Computed values

Ge1 S2 Se2 Zn2 in Fmm2 (1/1 superlattice) was studied in DFT (LDA), where its E$_f$ equals -0.57 eV atom⁻¹.
ZrTaW in Imma was studied in DFT-PBEsol, where its volumetric mass density equals 13.59 g/cm³, its nearest-neighbor distance averaged over all atoms equals 2.818 Å, its lattice parameter along the a axis equals 5.264 Å, its unit-cell parameter b equals 5.546 Å, its cell length c equals 7.637 Å and its average distance from Zr to its 6 nearest neighbors equals 2.725 Å.
A sheet of WS2 was studied in r2SCAN+rVV10, where its VBM depth below vacuum equals 5.92 eV.
Within BLYP, WC-type tantalum nitride is found to have a volume per atom of 11.3 Å^3/atom. In the lab, TaN (P-6m2) shows a volume of 10.78 Å³/atom (diffraction).
HfN in P63/mmc was studied in DFT-PBEsol, where its volume per atom equals 11.5 Å^3/atom. Experiment gives HfN (Fm-3m) a volume of 11.53 Å³/atom (diffraction).
Cd4 S2 Se1 Te1 in P$\bar{4}$m2 (2/2 superlattice) was studied in PET-MAD-S 1.6 (machine-learned potential), where its volume per atom equals 28.5 Å^3/atom.
Within DFT-PBE, 2H-copper indium oxide in P6$_3$/mmc is found to have a lattice parameter along the a axis of 3.360 Å, a cell length c of 11.68 Å, a volumetric mass density of 6.117 g/cm³, a nearest-neighbor distance averaged over all atoms of 1.942 Å and an average distance from In to its 6 nearest neighbors of 2.215 Å.
A nanosheet of CoI$_2$ (cobalt iodide) (untwisted bilayer, I over a subsurface I site of the other layer) was studied in rev-vdW-DF2, where its lattice parameter along the a axis equals 3.837 Å, its nearest-neighbor distance averaged over all atoms equals 2.649 Å, its distance between the outermost atomic planes equals 9.195 Å and its distance between the centres of the two layers equals 6.285 Å.